crystal, space group, case, theory, result, experimental value
orthorhombic Al2Ru3Si, "Cmmm, orthorhombic", "(100) biaxial strain, ε = +1.5%", r2SCAN+rVV10, density of states N(E) averaged over approximately EF ± 0.2 eV 0.569 states/eV per atom, -
orthorhombic OSn, "Pca21, orthorhombic", +1.5% uniaxial strain parallel to [100], r2SCAN+rVV10, optical absorption threshold at 10 per micron 2.942 eV; reflectance at 589 nm 23.51 %; n(589 nm) 2.883; extinction coefficient κ (λ = 589 nm) 0.008; n(193 nm) 1.539; extinction coefficient κ (λ = 193 nm) 1.240, unstrained OSn (P4/nmm): refractive index = 2.78 (at 589 nm)
Rb2MnCl6, Fm-3m, spins parallel, DD-r2SCANH, net magnetization 0.33 μ_B/atom, -
tetragonal CuSb2Sn, "I-42d, tetragonal", "(001) biaxial strain, ε = +0.75%", HSE06 hybrid DFT, density of states N(E) averaged over approximately EF ± 0.2 eV 0.460 states/eV per atom, -
In2Si2O7, P21/m, -0.75% uniaxial strain along [100], DFT (PBEsol), V/N 11.8 Å3/atom, "unstrained In2Si2O7 (C2/m): volume = 11.89 Å³/atom (300 K, diffraction)"
tetragonal InMnNb2, "P4/mmm, tetragonal", -, MACE-MPA-0 (machine-learned potential), bulk elastic modulus 131 GPa, -
hexagonal BP, "P63/mmc, hexagonal", "(0001) plane strained biaxially by +1.5%, remaining dimensions unchanged", r2SCAN meta-GGA, hole effective mass mh* harmonically averaged over directions 0.392 mₑ, -
hexagonal CCoN2, "P63/mmc, hexagonal", -, PET-MAD-S 1.6 (machine-learned potential), V/N 8.8 Å3/atom, -